{"compound": "Zr2InAlC", "space_group": "P4/mmm, no. 123", "method": "DFT-r2SCAN", "mean atomic volume [Å³ per atom]": 17.4}
{"compound": "CaZn3Te4", "space_group": "P-4m2", "method": "DFT-PBEsol", "mean atomic volume [Å³ per atom]": 31.1}
{"compound": "L10 VPt", "system": "+4.5% (100) biaxial strain", "method": "SCAN", "mean atomic volume [Å³ per atom]": 14.6, "measured": "unstrained VPt (P4/mmm): volume 14.08 Å³/atom (diffraction)"}
{"compound": "ScGaAl2N4", "space_group": "R3m, no. 160", "system": "+1.5% (0001) biaxial strain", "method": "SOGGA", "mean atomic volume [Å³ per atom]": 11.8}
{"compound": "HfTiSi", "space_group": "P4/nmm", "method": "DFT-PBEsol", "mean atomic volume [Å³ per atom]": 16.7}
{"compound": "NbW2Mo2C5", "space_group": "P3m1, no. 156", "method": "OFR2", "mean atomic volume [Å³ per atom]": 10.6}
{"compound": "Cs2RbTlCl4", "space_group": "I4/mmm, no. 139", "system": "+2% [001] uniaxial strain", "method": "DFT-PBEsol", "mean atomic volume [Å³ per atom]": 37.9}
{"compound": "Ti2TaGe2Si4", "space_group": "C222, no. 21", "method": "DFT-r2SCAN", "mean atomic volume [Å³ per atom]": 14.7}
{"compound": "Hf2RhPt3", "space_group": "P4mm, no. 99", "method": "MACE-MPA-0 (machine-learned potential)", "mean atomic volume [Å³ per atom]": 17.3}
{"compound": "K2PtS2", "space_group": "Cmc21, no. 36", "method": "r2SCAN+D3(BJ)-ATM", "mean atomic volume [Å³ per atom]": 24.4, "measured": "K2PtS2 (Immm): volume 23.82 Å³/atom (diffraction)"}
{"compound": "strontium arsenide (Sr3As2)", "space_group": "P-3m1, no. 164", "method": "DFT-PBEsol", "mean atomic volume [Å³ per atom]": 31.6}
{"compound": "NbRu2", "space_group": "Fd-3m, no. 227", "method": "DFT-HSE06", "mean atomic volume [Å³ per atom]": 15.1}
{"compound": "Ca2SSe", "space_group": "R-3m, no. 166", "system": "-1.5% [0001] uniaxial strain", "method": "MS-PBEl", "mean atomic volume [Å³ per atom]": 25.3}
{"compound": "Hg2Mg4SeTe5", "space_group": "P3m1, no. 156", "method": "DFT-PBEsol", "mean atomic volume [Å³ per atom]": 32.7}
{"compound": "BaSrAg2Ge6", "space_group": "Amm2, no. 38", "method": "r2SCAN+SOC", "mean atomic volume [Å³ per atom]": 22.5}
{"compound": "CaCuGe", "space_group": "P4/nmm", "method": "DFT-HSE06", "mean atomic volume [Å³ per atom]": 20.3, "measured": "CaCuGe (Pna21): volume 19.46 Å³/atom (diffraction)"}